First-principles data

Compound & Space group & System & Method & Remark & Calculated band gap [eV] & observed \\
\hline
La2HfZrO7 & Cm & at 15 GPa & DD-PBE0 & - & 4.99 & - \\
Mg2Zn2S3Te & R3m & - & TM & doubtful: the cell isn't fully relaxed & 0.50 & - \\
cubic SnHf3O8 & P-43m, #215 & - & HSE & - & 5.78 & - \\
monoclinic PdTeO3 & P21/m, #11 & +1% biaxial strain in (001), no Poisson relaxation & rVV10 & - & 0.62 & - \\
orthorhombic CoMo2B2 & Immm, #71 & +1% biaxial strain in (001), no Poisson relaxation & rev-vdW-DF2 & - & 0.00 & - \\
Ag3PSe4 & P-43m & - & HSE & doubtful & 0.24 & - \\
tetragonal LiKS & P4/nmm, #129 & - & LAK & - & 3.96 & - \\
ilmenite-type NiMnO3 & R-3, #148 & - & HSE & - & 3.40 & NiMnO3 (rhombohedral, R-3): band gap = 2.2 eV (nanostructure, UV-visible absorption) \\
trigonal Al2PAs & P3m1, #156 & +2.4% biaxial strain in (0001), no Poisson relaxation & HSE & - & 2.39 & - \\
monoclinic lithium hafnate & C2/m, #12 & - & r²SCAN+D3(BJ)-ATM & - & 5.13 & - \\
monoclinic V2MgS6 & C2/m, #12 & -1.5% biaxial strain parallel to (001) & HSE & - & 1.47 & - \\
rhombohedral cadmium sulfide & R3m, #160 & - & TASK & - & 2.71 & CdS (phase not stated): band gap = 2.42 eV (direct, bulk) \\
cubic magnesium hydride & Fm-3m, #225 & - & r²SCAN & - & 0.00 & - \\
trigonal Ca2SrSb2 & P-3m1, #164 & - & DD-RSH-CAM & - & 1.87 & - \\
orthorhombic Al4InN5 & Imm2, #44 & -1% biaxial strain parallel to (001) & GGA-PBEsol & - & 2.14 & Al0.8In0.2N (alloy, P63mc): band gap = 4.24 eV (film, along c, 300 K, spectroscopic ellipsometry) \\
monoclinic AlB3P3As & Pm, #6 & - & GGA-PBEsol & doubtful: the gap is so narrow that the bands may be crossed or inverted & 0.08 & - \\
tetragonal Zn2MgBeTe4 & P-42m, #111 & - & HSE & - & 2.58 & - \\
MgZnTe2 & P-4m2 & +1% biaxial strain in the (100) plane & r²SCAN & - & 2.00 & - \\
monoclinic ZnSn2O2Cl2 & C2/m, #12 & - & HSE & - & 3.00 & - \\
monoclinic BiLaNa2Te2S2 & P2/m, #10 & - & HSE & - & 2.17 & - \\
Ti3TeSe5 & P31m & - & rVV10 & - & 0.00 & - \\
hexagonal SnBaTeO6 & P-6c2, #188 & - & r²SCAN & - & 3.42 & - \\
monoclinic ScYC & P2/m, #10 & +2.4% [010] uniaxial strain & AM05 & - & 0.00 & - \\
MnIn2 & P4/mmm & - & HSE & - & 0.00 & - \\